Au4Al (P213): theory against experiment

Band gap
- calculated, r²SCAN+SOC: 0.00 eV
- calculated, HSE: 0.00 eV
- calculated, GGA-PBEsol: 0.00 eV
- calculated, N12: 0.00 eV
- calculated, r²SCAN: 0.00 eV
- calculated, GGA-PBE: 0.00 eV
- experiment: 0 eV (a metal, no gap)

Superconducting temperature
- calculated, r²SCAN, by Allen and Dynes formula: 1.7 K
- calculated, r²SCAN: 1.4 K
- calculated, r²SCAN, by McMillan's formula: 1.7 K
- experiment: 0.7 K

Lattice constant a
- calculated, r²SCAN: 6.977 Å
- experiment: 6.92 Å (β', cP20)
- experiment: 6.923 Å (diffraction)